Calculated properties

We ran r²SCAN+rVV10 on polar orthorhombic (Pca21) Hf0.5Zr0.5O2 with uncompensated vacancies on 1.56% of the O sites (stress-free, one quasi-random Hf16Zr16O63 cell) (remark: not checked against measurements) and found that its a lattice parameter is 5.249 Å, its b-axis lattice constant is 5.040 Å and its lattice parameter c is 5.054 Å.
In experiments on LaNi5P3 (Cmcm), a = 3.642, b = 11.716, c = 11.494 Å (diffraction, on the paper's own axes). When LaNi$_{5}$P$_{3}$ (Cmcm, No. 63) (b > c > a) is calculated with DFT-r2SCAN, the unit-cell parameter a is 3.616 Å, the cell length b is 11.624 Å and the c is 11.453 Å.
When zinc blende Al0.67Sc0.33N with P on 8.33% of the anion sites (zero stress, one Al$_{32}$Sc$_{16}$P$_{4}$N$_{44}$ special quasirandom structure (SQS)) is calculated with r²SCAN+rVV10 (remark: not checked against measurements), the a lattice parameter is 4.612 Å.
We ran DFT-r2SCAN on orthorhombic Pca2_1 Hf$_{0.5}$Zr$_{0.5}$O$_{2}$ with Y and Ce on 12.5% and 6.25% of the cation sites and compensating V_O on 3.12% of the O sites (zero stress, one Hf$_{13}$Zr$_{13}$Y$_{4}$Ce$_{2}$O$_{62}$ special quasirandom structure (SQS)) (remark: the polar phase is strongly distorted; a more distorted form of the stress-free polar phase is lower) and found that its a lattice parameter is 5.257 Å, its b-axis lattice constant is 5.137 Å and its lattice parameter c is 5.153 Å.
We ran DFT (LDA) on perovskite SrTiO3 with 1 La for Sr and 1 Al for Ti in 4 formula units (lowest arrangement found, (001) film clamped to the lattice of SrRuO3, space group P1, pseudocubic axes a ≤ b) (remark: not checked against measurements; for one orientation of the dopants) and found that its unit cell parameter a is 3.864 Å, its b-axis length is 3.864 Å, its c is 3.808 Å, its cell volume divided by the number of formula units is 56.86 Å^3, its average M–X–M angle between connected octahedra is 168.9 degrees and its maximum angular distortion of the unit cell from 90° is 0.2 degrees.
We ran DFT-r2SCAN on the wurtzite polymorph of AlN with As substituting for 4.17 of every 100 anions (fully relaxed Al$_{48}$N$_{46}$As$_{2}$ supercell) (remark: not checked against measurements) and found that its a lattice parameter is 3.144 Å and its lattice parameter c is 5.033 Å.
When perovskite CaTiO3 with 1 Mg for Ti and 1 O vacancy in 8 formula units (lowest arrangement found, stress-free, space group P1, pseudocubic axes a ≤ b ≤ c) is calculated with r²SCAN+rVV10 (remark: not checked against measurements), the unit cell parameter a is 3.810 Å, the b-axis length is 3.820 Å, the c is 3.821 Å, the cell volume divided by the number of formula units is 55.61 Å^3, the average M–X–M angle between connected octahedra is 154.1 degrees and the maximum angular distortion of the unit cell from 90° is 0.9 degrees.
When NaCl-type Al$_{0.75}$Sc$_{0.25}$N with Lu substituting 2.08% of the cations (zero stress, one Al$_{35}$Sc$_{12}$LuN$_{48}$ special quasirandom structure (SQS)) is calculated with DFT (LDA) (remark: not checked against measurements), the a lattice parameter is 4.154 Å.
When In-doped wurtzite GaN with In on 50% of cation sites (zero stress, one Ga$_{24}$In$_{24}$N$_{48}$ special quasirandom structure (SQS)) is calculated with DFT-r2SCAN (remark: not checked against measurements), the a lattice parameter is 3.365 Å and the lattice parameter c is 5.447 Å.
We ran DFT-PBEsol on Ruddlesden-Popper Ba3Ti2O7 (stress-free, space group Fmm2, the ideal Ruddlesden-Popper cell's axes a ≤ b) and found that its unit cell parameter a is 3.995 Å, its b-axis length is 3.995 Å, its c is 21.102 Å and its cell volume divided by the number of formula units is 168.36 Å^3.
When wurtzite ZnO with 8.33% Li and 8.33% Sc on the cation sublattice (zero stress, one Zn$_{40}$Li$_{4}$Sc$_{4}$O$_{48}$ special quasirandom structure (SQS)) is calculated with DFT-PBEsol (remark: not checked against measurements), the a lattice parameter is 3.255 Å and the lattice parameter c is 5.161 Å.
We ran DFT (LDA) on Mg-Hf co-doped h-BN-like GaN (8.33% Mg, 8.33% Hf of cation sites), constrained to be planar (zero stress, one Ga$_{40}$Mg$_{4}$Hf$_{4}$N$_{48}$ special quasirandom structure (SQS)) (remark: not checked against measurements) and found that its a lattice parameter is 3.338 Å and its lattice parameter c is 4.609 Å.
We ran r²SCAN+rVV10 on zinc-blende Al$_{0.67}$Sc$_{0.33}$N co-doped with 2.08% Ca on the cation sublattice and 2.08% O on the anion sublattice (zero stress, one Al$_{31}$Sc$_{16}$CaN$_{47}$O special quasirandom structure (SQS)) (remark: not checked against measurements) and found that its a lattice parameter is 4.546 Å.
Experimentally, Mo2N (I41/amd) has a = 4.18, c = 4.02 Å (β (L'6)). When dimolybdenum nitride (Mo$_{2}$N) (I4$_{1}$/amd, No. 141) is calculated with DFT-r2SCAN, the unit-cell parameter a is 4.254 Å and the c is 7.929 Å.
When La-doped wurtzite Al$_{0.75}$Sc$_{0.25}$N with La on 16.7% of cation sites (zero stress, one Al$_{28}$Sc$_{12}$La$_{8}$N$_{48}$ special quasirandom structure (SQS)) is calculated with DFT-PBEsol (remark: not checked against measurements), the a lattice parameter is 3.367 Å and the lattice parameter c is 5.181 Å.
We ran r²SCAN+rVV10 on Sc/F co-substituted anatase TiO$_{2}$ with 1 Sc on the Ti sublattice and 1 F on the O sublattice per 8 f.u. (lowest arrangement found, stress-free, space group Cmm2, the ideal anatase cell's axes a ≤ b) (remark: not checked against measurements) and found that its unit cell parameter a is 3.793 Å, its b-axis length is 3.808 Å, its c is 9.690 Å and its cell volume divided by the number of formula units is 34.99 Å^3.
We ran r²SCAN+rVV10 on wurtzite GaN with Sc on 50% of the cation sites, with the dopants confined to every second basal plane (stress-free, Ga24Sc24N48 cell) and found that its a lattice parameter is 3.362 Å and its lattice parameter c is 5.231 Å.
We ran DFT-HSE06 on wurtzite AlN with 8.33% Ca and 4.17% V on the cation sublattice (zero stress, one Al$_{42}$Ca$_{4}$V$_{2}$N$_{48}$ special quasirandom structure (SQS)) (remark: not checked against measurements) and found that its a lattice parameter is 3.166 Å and its lattice parameter c is 5.017 Å.
We ran DFT-r2SCAN on Sc$_{3}$P (Pnma, No. 62) (c < a < b setting) and found that its unit-cell parameter a is 6.787 Å, its cell length b is 8.435 Å and its c is 5.769 Å.
We ran r²SCAN+rVV10 on La-doped wurtzite Al$_{0.75}$Sc$_{0.25}$N with La on 8.33% of cation sites ((0001) film, in-plane biaxial strain 0%, a single quasi-random Al$_{32}$Sc$_{12}$La$_{4}$N$_{48}$ configuration) (remark: not checked against measurements) and found that its a lattice parameter is 3.292 Å and its lattice parameter c is 5.093 Å.
We ran DFT (LDA) on rutile TiO2 with 2 Al for Ti and 1 O vacancy in 8 formula units (lowest arrangement found, (110) film clamped to the lattice of SnO2, space group P1, the ideal rutile cell's axes a ≤ b) (remark: not checked against measurements) and found that its unit cell parameter a is 4.444 Å, its b-axis length is 4.552 Å, its c is 3.192 Å, its cell volume divided by the number of formula units is 32.20 Å^3 and its maximum angular distortion of the unit cell from 90° is 4.1 degrees.
As measured, Cu (Fm-3m) has a = 3.61 Å (fcc, 298 K). When fcc copper is calculated with DFT-PBEsol, the unit-cell parameter a is 3.5636 Å.
When polar Pca2₁ Hf$_{0.5}$Zr$_{0.5}$O$_{2}$ containing Sr on 3.12% of cation sites together with compensating O-site vacancies on 1.56% of O sites ((001) film, in-plane biaxial strain -2%, a single quasi-random Zr$_{16}$Hf$_{15}$SrO$_{63}$ configuration) is calculated with r²SCAN+rVV10 (remark: not checked against measurements), the a lattice parameter is 5.156 Å, the b-axis lattice constant is 4.945 Å and the lattice parameter c is 5.156 Å.
When TiO$_{2}$ in the rutile structure ((001) film biaxially strained by +3%, space group I-4, indexed on the ideal rutile cell with a ≤ b) is calculated with r²SCAN+rVV10 (remark: not checked against measurements), the unit cell parameter a is 4.721 Å, the b-axis length is 4.721 Å, the c is 2.909 Å and the cell volume divided by the number of formula units is 32.42 Å^3.
We ran DFT-r2SCAN on Lu$_{2}$Cu$_{2}$In (P4/mbm, No. 127) and found that its unit-cell parameter a is 7.354 Å and its c is 3.640 Å.
We ran DFT (LDA) on wurtzite AlN with Ca on 6.25% of the cation sites and compensating vacancies on 2.08% of the N sites (stress-free, one quasi-random Al45Ca3N47 cell) (remark: not checked against measurements) and found that its a lattice parameter is 3.131 Å and its lattice parameter c is 4.958 Å.
We ran r²SCAN+rVV10 on layer-ordered Sc-substituted AlN (layered hexagonal, no buckling allowed, 50 cation% Sc in total, all in alternate basal planes) (fully relaxed Al$_{24}$Sc$_{24}$N$_{48}$ supercell) and found that its a lattice parameter is 3.520 Å and its lattice parameter c is 4.342 Å.
We ran DFT-r2SCAN on polar orthorhombic (Pca21) Hf$_{0.5}$Zr$_{0.5}$O$_{2}$ with La on 6.25% of the cation sites and P on 6.25% of the cation sites (zero stress, one Hf$_{14}$Zr$_{14}$La$_{2}$P$_{2}$O$_{64}$ special quasirandom structure (SQS)) (remark: not checked against measurements; the polar phase is strongly distorted; a more distorted form of the stress-free polar phase is lower) and found that its a lattice parameter is 5.338 Å, its b-axis lattice constant is 5.091 Å and its lattice parameter c is 5.128 Å.
When polar orthorhombic (Pca21) HfO2 with La on 6.25% of the cation sites and compensating vacancies on 1.56% of the O sites (stress-free, one quasi-random Hf30La2O63 cell) is calculated with DFT-PBEsol (remark: not checked against measurements), the a lattice parameter is 5.259 Å, the b-axis lattice constant is 5.044 Å and the lattice parameter c is 5.088 Å.
When B-doped wurtzite GaN with B on 25% of cation sites (zero stress, one Ga$_{36}$B$_{12}$N$_{48}$ special quasirandom structure (SQS)) is calculated with DFT-HSE06 (remark: not checked against measurements), the a lattice parameter is 3.022 Å and the lattice parameter c is 4.963 Å.
When perovskite CaTiO3 with 7 Zr for Ti in 8 formula units (one quasi-random cell, stress-free, space group P-1, pseudocubic axes a ≤ b ≤ c) is calculated with r²SCAN+rVV10 (remark: not checked against measurements), the unit cell parameter a is 3.971 Å, the b-axis length is 3.980 Å, the c is 3.981 Å, the cell volume divided by the number of formula units is 62.90 Å^3, the average M–X–M angle between connected octahedra is 145.9 degrees and the maximum angular distortion of the unit cell from 90° is 1.9 degrees.
We ran r²SCAN+rVV10 on polar orthorhombic (Pca21) ZrO2 with Ti on 6.25% of the cation sites ((111) film at -3% biaxial strain, one quasi-random Zr30Ti2O64 cell) (remark: not checked against measurements) and found that its a lattice parameter is 5.190 Å, its b-axis lattice constant is 4.988 Å and its lattice parameter c is 5.015 Å.